Calculated properties

| compound | space group | system | method | result | experiment |
|---|---|---|---|---|---|
| L12 InPt$_{3}$ | Pm-3m | (001)-plane biaxial strain: -0.5% | GGA-PBEsol | average volume per atom 15.9 Å^3/atom | unstrained InPt3 (Pm-3m): volume = 15.86 Å³/atom (diffraction) |
| Ruddlesden-Popper ZrBa$_{2}$O$_{4}$ | - | - | HSE06@PBE | calculated band-gap energy 4.98 eV | - |
| wurtzite ZnO | P63mc | - | GGA-PBEsol | average volume per atom 11.8 Å^3/atom | volume = 11.90 Å³/atom (293 K, diffraction) |
| LiKTe | P4/nmm | - | r2SCAN+D3(BJ) | electron band mass 0.27 m_0 | - |
| cubic Rb$_{2}$S | - | (001)-plane biaxial strain: +0.8% | GGA-PBEsol | VRH shear modulus G 8.00 GPa; modulus of elasticity (Hill average) 20.84 GPa; E$_{strain}$ 0.007 meV/atom; average in-plane stress (tensile positive) 0.277 GPa; Poisson's ratio (Hill) 0.301 | - |
| PdAsSe | P213 | on the lattice of NiAsSe | GGA-PBEsol | calculated band-gap energy 0.00 eV | - |
| rock-salt CdS | Fm-3m | - | GGA-PBE | average volume per atom 20.7 Å^3/atom | CdS (F-43m): volume = 24.81 Å³/atom (diffraction) |
| GeCoSi | F-43m | - | PET-OMat-S (machine-learned potential) | lowest zone-center optical phonon frequency (negative if imaginary) 231.2 cm^-1 | - |